Calculated properties

Ge4Re3Te3 [Im-3m] by HSE06 -> theoretical band gap 1.1 eV
CuPN2 [R-3m] by DD-r2SCANH with spin-orbit coupling -> theoretical band gap 1.5 eV
NaCa2Y2AsS4 [C2/m], start: r²SCAN by GW (G0W0 from r2SCAN) -> theoretical band gap 1.7 eV
3R β-In2Se3 by HSE06 -> theoretical band gap 0.6 eV [experimental value: band gap 1.42 eV (β, single crystal, extrapolated to 0 K, assuming intrinsic conduction, electrical conductivity)]
LiSiC2 [I-4m2] by HSE06 -> theoretical band gap 2.9 eV
Ti4Ag9C3 [R-3m] by PBEsol -> theoretical band gap 0.0 eV
MgVO3 [R3c] by r2SCAN -> theoretical band gap 0.1 eV
DyWN3 [Pna21] by r2SCAN (remark: 4f levels left out) -> theoretical band gap 1.5 eV
PbSbS2F [C2/m] by HSE06+D3 -> theoretical band gap 1.8 eV
CdGeTe2 [R3m] by r2SCAN+rVV10 -> theoretical band gap 0.0 eV
Sb2Se3 [P-3m1] by r2SCAN+rVV10 -> theoretical band gap 0.3 eV [experimental value: Sb2Se3 (Pnma): band gap 1.2 eV (300 K)]
GeSi2As [P-3m1] by HSE06 -> theoretical band gap 0.8 eV
Sc2ZrTe3 [R-3m] by r2SCAN+rVV10 -> theoretical band gap 0.0 eV
LiBO2 [P21/c] by r2SCAN+rVV10 -> theoretical band gap 6.1 eV [experimental value: optical gap 7.56 eV (vacuum-UV transmission cutoff)]
Co2Pt [I4/mmm] by r2SCAN -> theoretical band gap 0.0 eV
ScSb3Te6 [C2/m] by HSE06+D3 (remark: without spin-orbit coupling) -> theoretical band gap 0.5 eV
Ag2CdSnTe4 [I-4] by HSE06 -> theoretical band gap 0.8 eV
Pb3BiAuSeS4 [Cm] by HSE06 -> theoretical band gap 1.2 eV
RbSiAsTe [P63mc] by HSE06 -> theoretical band gap 2.3 eV
Na2CN2 [C2/m] by HSE06 -> theoretical band gap 4.6 eV
Ca2Zr7O16 [C2/m] by HSE06 -> theoretical band gap 5.1 eV
La2O3 [R-3c] by HSE06 -> theoretical band gap 5.2 eV [experimental value: La2O3 (P-3m1): band gap 5.5 eV (optical edge)]
Ca2Ge3Cl2F12 [P1] by HSE06 -> theoretical band gap 4.9 eV
monoclinic LaTaO4 by HSE06 -> theoretical band gap 5.1 eV